First-principles data

When Cd$_{2}$SeTe [P$\bar{4}$m2] is calculated with GW (G0W0@PBE), the calculated smallest direct gap is 0.911 eV.

We ran HSE06@PBE on a sheet of BiSbS3 (+0.8% biaxial strain in its plane) and found that its calculated smallest direct gap is 1.739 eV.

We ran DFT (LDA) on Al$_{4}$TeSe$_{2}$S [P3m1] ((0001)-plane biaxial strain: +1.5%) and found that its calculated smallest direct gap is 1.202 eV.

We ran hybrid DFT (HSE06) on a 2D sheet of hafnium diselenide (in the HfS$_{2}$ lattice) and found that its calculated smallest direct gap is 2.078 eV.

We ran HSEsol on Na2TaO3 [C2/m] and found that its calculated smallest direct gap is 2.015 eV.

As measured, unstrained SiC (3C, F-43m) has a smallest direct gap of 6.0 eV (298 K). We ran rSCAN on 3C-silicon carbide [F$\bar{4}$3m] ((111)-plane biaxial strain: +1%) and found that its calculated smallest direct gap is 4.981 eV.

In experiments on Sc2O3 (Ia-3), the band gap is 6.0 eV (approximate). When scandium oxide [R$\bar{3}$c] is calculated with DFT (PBE), the calculated smallest direct gap is 4.368 eV.

We ran vdW-DF2 on Lu$_{2}$GaScO$_{6}$ [P$\bar{6}$m2] (ε = +4.5% along [1$\bar{1}$00], all other strain components zero) and found that its calculated smallest direct gap is 2.913 eV.

When La$_{3}$Ti$_{2}$N$_{3}$O$_{4}$ [I$\bar{4}$m2] ((001)-plane biaxial strain: -1.5%) is calculated with PBE0, the calculated smallest direct gap is 3.085 eV.

We ran LDA (VWN) on LaSnAlTiO$_{6}$ [F$\bar{4}$3m] and found that its calculated smallest direct gap is 2.131 eV.

We ran GW (G0W0@PBE) on WMo$_{3}$S$_{8}$ [Cm] ([010] axis strained uniaxially by +2%) and found that its calculated smallest direct gap is 1.710 eV.

When ZnGeO$_{2}$ [Cmc2$_{1}$] is calculated with HSE06@PBE, the calculated smallest direct gap is 3.115 eV.

We ran DFT (r2SCAN) on Cs$_{3}$RbPt$_{2}$Cl$_{12}$ [P$\bar{4}$m2] (+6.75% shear deformation between [001] and [100]) and found that its calculated smallest direct gap is 2.237 eV.

In experiments on Si (Cmcm), the smallest direct gap is 1.39 eV (powder, optical absorption edge). When open-framework Si (Si24) [Cmcm] is calculated with DFT (PBE), the calculated smallest direct gap is 0.566 eV.

In the lab, unstrained ZnSe (sphalerite, F-43m) shows a band gap of 2.58 eV (at Γ). We ran GW (G0W0@PBEsol) on zinc blende ZnSe ((001)-plane biaxial strain: -1%) and found that its calculated smallest direct gap is 2.075 eV.

We ran DFT (PBEsol) on RbGaH$_{4}$ [I$\bar{4}$m2] (+4.5% shear deformation between [001] and [110]) and found that its calculated smallest direct gap is 3.685 eV.

We ran PBE+D3(BJ) on lead tetrafluoride [I4/mmm] (under 2 GPa) and found that its calculated smallest direct gap is 2.071 eV.

When SnSiO$_{4}$ [C222$_{1}$] ((001) in-plane biaxial strain of +2%, no out-of-plane cell relaxation) is calculated with HSE06@PBE, the calculated smallest direct gap is 4.884 eV.

In experiments on C (Fd-3m), the smallest direct gap is 7.3 eV (diamond, 298 K). When cubic diamond (carbon) is calculated with hybrid DFT (HSE06), the calculated smallest direct gap is 6.932 eV.

When thallium tetrafluoroaluminate [C2/c] is calculated with DFT (LDA), the calculated smallest direct gap is 4.331 eV.

In the lab, WS2 (P63/mmc) shows a smallest direct gap of 1.97 eV (roughly, as the A exciton's energy, at an unstated temperature, by spectroscopic ellipsometry, on exfoliated multilayer flakes). We ran WC on 2H-WS2 [P63/mmc] and found that its calculated smallest direct gap is 1.791 eV.

We ran DFT (PBE) on YScTa$_{2}$O$_{8}$ [C2] and found that its calculated smallest direct gap is 3.861 eV.

Experimentally, NaFeO2 (β, Pna21) has an ordered moment of 4.2 μB (for Fe, 290 K). When γ-sodium ferrite is calculated with HSEsol, the calculated smallest direct gap is 4.570 eV and the largest spin moment on one atom is 3.969 μB.

We ran GW (G0W0@PBE) on lithium arsenide [P6$_{3}$/mmc] (in the Li$_{3}$Sb lattice) and found that its calculated smallest direct gap is 1.625 eV.